PBEsol gives hcp Lu (uniaxial [0001] strain of +2%, laterally clamped) a resistivity at 300 K of 43.3 μΩ cm. As measured, unstrained Lu (hcp, P63/mmc) has a resistivity of 58.2 μΩ cm (298 K).
SevenNet-l3i5 (machine-learned potential) gives Nb2ZrTiN4 (space group P4mm) a volume of 11.0 Å³/atom.
PBEsol predicts that Mo (ε_biax = +0.8% in the (001) plane) has a resistivity at 300 K of 5.6 μΩ cm. When unstrained Mo (Im-3m) is measured, the resistivity is 5.34 μΩ cm (polycrystal, 293 K, handbook value).
PBE gives Al (under 5 GPa) an elastic constant C44 of 47.89 GPa, a Poisson's ratio (Hill average) of 0.315, a longitudinal speed of sound in a polycrystal of 7.394 km/s, a transverse speed of sound in a polycrystal of 3.841 km/s and an elastic Debye temperature of 512.5 K. In experiments on Al (Fm-3m) at ambient pressure, the C44 is 28 GPa (single crystal, 300 K), the longitudinal speed of sound is 6.26 km/s (293 K, isotropic solid) and the transverse speed of sound is 3080 m/s (mean value). In experiments on Al (fcc, Fm-3m) at ambient pressure, the Poisson's ratio is 0.33 and the Debye temperature is 394 K (mean value).
PET-OMAD-S (machine-learned potential) gives Sc₃TiRu₄ (space group Im3̄m) a formation energy of -0.56 eV/atom.
PBEsol gives CdAuSn (space group P6₃/mmc) a calculated band gap of 0.00 eV.
MACE-MPA-0+D3(BJ) (machine-learned potential) predicts that ordered Sc₀.₅In₀.₅N (space group R3m) has a volume of 15.0 Å³/atom.
r2SCAN gives NaNCO (space group R3m) (under 5 GPa) an electron effective mass of 0.60 m_e.
r2SCAN gives WTaNb₂C₄ (space group P4/mmm) (in the unit cell of HfTaNb₂C₄) (remark: doubtful) a density of states within about 0.2 eV of the Fermi level of 0.395 states/eV per atom.
PBEsol gives Heusler LuPd₂In (space group Fm3̄m) a bulk modulus of 127 GPa.
PBEsol predicts that zinc-blende ZnS (space group F-43m) (-1.6% uniaxial strain along [111]) has a lowest optical phonon at the zone centre (negative if imaginary) of 284.6 cm⁻¹, a mean lattice thermal conductivity at 300 K of 44.35 W/(m K), a lattice thermal conductivity across the c axis at 300 K of 45.17 W/(m K), a lattice thermal conductivity along the c axis at 300 K of 42.70 W/(m K) and a mean lattice thermal conductivity at 300 K with a single isotope of each element of 51.92 W/(m K). Experiment gives unstrained ZnS (F-43m) a thermal conductivity of 27 W/(m K) (m-ZnS grade). Experiment gives unstrained ZnS (cubic, F-43m) a thermal conductivity of 0.27 W/(cm K) (300 K). Experiment gives unstrained ZnS (sphalerite, F-43m) a thermal conductivity of 26.6 W/(m K).
WC gives luzonite-type InGa3P4 (space group P-43m) a hole mass (harmonic mean over directions) of 0.204 m_e.
HSE06@PBE gives GeSiC2 (space group P-4m2) (+0.5% uniaxial strain along [001]) a calculated band gap of 2.33 eV.
PBEsol predicts that InAl2N3 (space group I-4m2) (-4.5% biaxial strain in the (001) plane) (remark: without LO-TO splitting) has a highest zone-center phonon of 782 cm-1.
SevenNet-l3i5 (machine-learned potential) gives α-Ti (space group P63/mmc) (-0.8% biaxial strain in the (0001) plane) an energy relative to the unstrained cell of 0.581 meV/atom and a mean in-plane stress, positive in tension of -0.661 GPa.
PBE gives HfNbSi (space group P3m1) a volume of 19.2 Å³/atom.